Volume, by material and method

Pr2AuP2O (C2/m)
- lab: 19.89 Å³/atom (293 K, diffraction)
- calculated, r²SCAN: 20.63 Å³/atom

C10H22Cl2N2O4 (P-1)
- lab: 9.33 Å³/atom (120 K, diffraction)
- calculated, r2SCAN+rVV10: 9.11 Å³/atom

HgIn2Te4 (I-4)
- lab: 33.81 Å³/atom (diffraction)
- calculated, LDA: 32.89 Å³/atom
- calculated, PBE: 37.64 Å³/atom
- calculated, PET-MAD-S 1.6 (machine-learned potential): 36.17 Å³/atom

C14H10CdN6S2 (P-1)
- lab: 12.09 Å³/atom (294 K, diffraction)
- calculated, r2SCAN+rVV10: 11.44 Å³/atom